## tetradymite-type Sb2SeTe2 (space group R-3m), +2.25% uniaxial strain along [11-20]
PBE+D3(BJ) results
remark: without LO-TO splitting
highest phonon wavenumber at q = 0 (without LO–TO splitting): 176 cm^-1
expt.: unstrained Sb2SeTe2 (rhombohedral tetradymite-type, R-3m): highest zone-centre phonon 168 cm⁻¹ (300 K, polarised micro-Raman)

## MoS4W (space group P-6m2)
PBE results
theoretical lowest direct bandgap: 1.546 eV
expt.: Mo0.5W0.5S2 (alloy, 2H, P63/mmc): smallest direct gap 1.94 eV (80 K, reflectance spectroscopy)

## Sn2Y (space group Cmce)
PBEsol results
crystallographic density Dx: 6.986 g/cm3
average nearest-neighbor distance: 3.071 angstrom
unit-cell parameter a: 6.150 angstrom
cell length b: 6.205 angstrom
unit-cell edge length c: 16.26 angstrom
Sn-site bond distance averaged over the first neighbor shell: 3.305 angstrom

## MoTe4W, ultrathin sheet
PBEsol results
unit-cell parameter a: 3.410 angstrom
cell length b: 6.259 angstrom
average nearest-neighbor distance: 2.720 angstrom
z_max − z_min of the atomic positions: 4.133 angstrom

## NaLiTa2O6 (space group Amm2)
MACE-MPA-0 (machine-learned potential) results
atomic volume: 12.7 Å^3/atom

## Ba2F6Sr (space group P-3m1)
PBEsol results
lowest optical phonon frequency at Γ (imaginary shown as negative): 59.52 cm^-1
average ε∞: 2.382
static refractive index n(0) averaged over directions: 1.543
double refraction (ne − no): 0.000

## ZrTi2Si2Ge (space group Cmmm), at 5 GPa
r2SCAN+rVV10 results
atomic volume: 15.5 Å^3/atom

## Cd2Se2SnTe (space group P3m1), at 6 GPa
PBEsol results
(V − V0)/V0: -7.800 %

## ε-dititanium nitride (space group P42/mnm), +3% uniaxial strain along [100], other dimensions held
PBEsol results
near-Fermi-level density of states (DOS, window half-width ≈ 0.2 eV): 0.507 states/eV per atom

## AsCo2Dy2Pt6 (space group Amm2)
PBE results
formation energy per atom: -0.66 eV atom⁻¹

## CNaPTi2 (space group P4mm)
MACE-MPA-0 (machine-learned potential) results
lowest optical phonon frequency at Γ (imaginary shown as negative): 94.53 cm^-1

## NbNiSi4 (space group F222)
WC results
remark: doubtful: it includes the strain energy of another functional's geometry
formation energy per atom: -0.17 eV atom⁻¹

## matlockite-type BrFSr (space group P4/nmm), -2% uniaxial strain along [110]
PBE results
strain energy: 1.391 meV per atom
σ_uniaxial (tensile > 0): -0.976 GPa

## KMnS2 (space group C2/c), +1.6% uniaxial strain along [100], other dimensions held
PBEsol results
magnetic moment per atom: 0.50 Bohr magnetons per atom

## Bi3Co2Pb (space group Pnnm)
PBE results
atomic volume: 23.9 Å^3/atom

## STaTe3W, ultrathin sheet
r²SCAN results
theoretical VBM–CBM gap: 0.00 eV

## anatase titanium(IV) oxide, +1.5% biaxial strain in the (001) plane, other dimensions held
PBEsol results
average nearest-neighbor distance: 1.957 angstrom
min. O–1NN distance: 1.957 angstrom
maximum first-shell bond length around oxygen: 1.983 angstrom

## F5GeY3 (space group P-62m)
optB88-vdW results
remark: doubtful: it includes the strain energy of another functional's geometry
formation energy per atom: -3.39 eV atom⁻¹

## GaIn3Sb4 (space group Cm)
PBE results
remark: without LO-TO splitting
highest phonon wavenumber at q = 0 (without LO–TO splitting): 185 cm^-1

## S5Se3Sn4 (space group Cm)
PBEsol results
electron effective mass m*: 0.36 m_0

## macedonite (lead(II) titanate), +2% biaxial strain in the (001) plane
PBEsol results
atomic volume: 12.6 Å^3/atom
expt.: unstrained PbTiO3 (P4mm): volume 12.62 Å³/atom (298 K, diffraction)

## monoclinic LiO2Y (space group P21/c)
PBEsol results
unit-cell parameter a: 6.154 angstrom
cell length b: 6.091 angstrom
unit-cell edge length c: 6.250 angstrom
crystallographic density Dx: 4.162 g/cm3
average nearest-neighbor distance: 1.988 angstrom
angle β between the conventional lattice vectors a and c: 119.5 degrees
expt.: a = 6.116, b = 6.189, c = 6.197 Å (structure determination, on the paper's own axes); LiO2Y (phase not stated): density 4.12 g/cm³

## CrO3 (space group Ama2), -3.6% biaxial strain in the (001) plane
PET-OMat-S+D3(BJ) (machine-learned potential) results
strain energy: 7.585 meV per atom
average in-plane stress (tensile positive): -2.386 GPa

## AsBa2Br2Cs (space group P-6m2), -1.5% biaxial strain in the (0001) plane
PBE results
remark: without LO-TO splitting
highest phonon wavenumber at q = 0 (without LO–TO splitting): 158 cm^-1

## LaN2Y (space group P4/mmm)
PET-MAD-S 1.6 (machine-learned potential) results
formation energy per atom: -1.74 eV atom⁻¹

## Ga3AlP4 (space group Pmm2), -3% uniaxial strain along [001]
PBE+D3(BJ) results
atomic volume: 20.4 Å^3/atom

## HfN4VZr2 (space group P4mm)
MACE-MPA-0 (machine-learned potential) results
G_VRH: 116.6 GPa
Young's modulus (Voigt–Reuss–Hill average): 302.5 GPa
elastic stiffness coefficient c11: 420.3 GPa
elastic stiffness coefficient c12: 184.8 GPa
elastic stiffness coefficient c13: 153.1 GPa
elastic stiffness coefficient c33: 419.5 GPa

## Ti3GeO8 (space group Cm), +1.5% biaxial strain in the (100) plane
rigid-ion Morse (force field) results
strain energy: 4.888 meV per atom
average in-plane stress (tensile positive): 4.634 GPa

## GeSi2Sn (space group R3m), +2.4% uniaxial strain along [1-100], other dimensions held
GFN1-xTB (tight binding) results
remark: without LO-TO splitting
highest phonon wavenumber at q = 0 (without LO–TO splitting): 370 cm^-1

## KS2Y (space group R-3m), at 3 GPa
PBE results
atomic volume: 24.5 Å^3/atom
expt.: KS2Y (R-3m) at ambient pressure: volume 25.54 Å³/atom (293 K, diffraction)

## Hf2N (space group P42/mnm), -2.4% biaxial strain in the (110) plane
PBEsol results
atomic volume: 14.5 Å^3/atom

## MgZnO2 (space group Cm)
PBE results
atomic volume: 12.3 Å^3/atom